Computed values

* tetragonal Mn-Ni-Ga compound MnNiGa2 (P4/mmm): DFT-PBEsol MAE per unit volume (positive for easy-axis anisotropy) 1.405 MJ/m³, atomic orbital magnetic moment (most magnetic element) 0.018 μ_B, Voigt-Reuss-Hill Poisson ratio ν_VRH 0.309, aggregate compressional wave velocity VP 5.498 km s⁻¹, transverse sound velocity vt of the polycrystalline aggregate 2.891 km s⁻¹, elastic-constant Debye temperature TD 417.5 K
* tetragonal CrNbCN (P4/mmm): DFT-PBEsol E_f -0.6 eV per atom
* cubic Sc-Ag-Zn-Al compound ScAgZnAl (F-43m), keeping the ScCuZnAl lattice: hybrid DFT (HSE06) calculated band gap Eg 0.0 eV
* monoclinic InGa4P2N2Sb (Cm), under 7.5 GPa pressure: DFT (r2SCAN) maximum distance from Sb to its first-shell neighbors 2.554 angstrom, dilatation ΔV/V -6.649 %
* CP2OSe2 (P212121): MS1 threshold energy for strong absorption (10 per micrometer) 1.435 eV, R(589 nm) 19.67 %, index of refraction at 589 nm 2.346, optical constant k at λ = 589 nm 0.697, index of refraction at 193 nm 1.919, optical constant k at λ = 193 nm 1.018
* hexagonal Ce-Zn-In compound CeZnIn (P63/mmc): hybrid DFT (HSE06) (remark: doubtful: the run may have ended in a false, metastable or unconverged electronic or spin state) total magnetic moment per atom 0.5 μ_B/atom
* tetragonal VTl2F4 (vanadium thallium fluoride) (I4/mmm), (110) biaxial strain, ε = -1%: DFT (r2SCAN) total magnetic moment per atom 0.4 μ_B/atom
* orthorhombic HfAlGe (hafnium aluminum germanide) (Cmcm): SOGGA mean atomic volume 17 Å³/atom
* hexagonal LaGe4C4 (P-6m2): PBEsol+D3(BJ) DOS within ~0.2 eV of EF 0.379 states/eV per atom
* trigonal Sn3Zr2SSe9 (P3m1), -1.5% uniaxial strain parallel to [11-20]: r2SCAN+D3(BJ) mean atomic volume 25 Å³/atom
* tetragonal BaSiN2 (I-42d): DFT-PBEsol mean atomic volume 14 Å³/atom [measured: BaSiN2 (Cmce): volume = 15.09 Å³/atom (150 K, diffraction)]
* rhombohedral Ag2MnSeO6 (R3), keeping the Ag2MnTeO6 lattice: hybrid DFT (HSE06) largest local magnetic moment (spin contribution) 3.085 μ_B, median of the energy distribution of optical transitions 5.762 eV